Calculated properties

PBE gives rhombohedral KS₂Y [R3̄m] an incompressibility of 43 GPa. In the lab, O7P2V (P21) shows a = 4.772, b = 7.871, c = 6.862 Å (powder, diffraction, on the paper's own axes). PBE predicts that monoclinic O₇P₂V [P2₁] (biaxially strained by -1.2% in the (100) plane) has an a-axis lattice constant of 4.890 Å, a unit cell dimension b of 8.013 Å, a c lattice constant of 6.802 Å, a D_calc of 2.901 g/cm^3, a nearest-neighbor distance averaged over all atoms of 1.571 Å and a distance from phosphorus to the closest atom in its first coordination shell of 1.518 Å. Measurements on PbS (cubic, Fm-3m) find a density of 7500 kg/m³ (299 K). PBE gives PbS [P63/mmc] a D_calc of 6.034 g/cm^3, a nearest-neighbor distance averaged over all atoms of 2.899 Å, an a-axis lattice constant of 5.021 Å, a c lattice constant of 6.032 Å and an average distance from the Pb site to its 4 nearest neighbors of 2.928 Å. optB88-vdW predicts that trigonal Al₆As₃PSb₂ [P3m1] has a hole effective mass (harmonic mean over directions) of 0.272 m_0. HSE06 predicts that an atomically thin sheet of nickel diiodide has a largest on-site spin moment of 1.504 μB. PBE gives orthorhombic AsIn₃PSb [Imm2] (biaxially strained by +1.5% in the (100) plane, cell otherwise fixed) a ΔE vs. the undeformed cell of 4.575 meV per atom and an average in-plane stress (tensile positive) of 1.559 GPa. GLLB-SC predicts that bayerite (AlH₃O₃) (biaxially strained by -3% in the (100) plane) has a calculated Eg of 9.63 eV. GLLB-SC gives In6AlGaS8 [Amm2] a calculated lowest direct bandgap of 1.774 eV. WC gives NiCu3As2 [P-4m2] an E_form of -0.01 eV atom⁻¹. PBEsol predicts that rhombohedral ordered In₁.₅Ga₀.₅O₃ [R3] (biaxially strained by +2% in the (0001) plane, cell otherwise fixed) has a nearest-neighbor distance averaged over all atoms of 2.081 Å, a distance from oxygen to the closest atom in its first coordination shell of 2.003 Å and a maximum first-shell bond length around oxygen of 2.312 Å. HSEsol gives tetragonal CaO₆PbTi₂ [P4/mmm] a calculated Eg of 3.25 eV. r2SCAN predicts that orthorhombic HfPtSi₂ [Pmc2₁] has a V/N of 16.5 A^3/atom.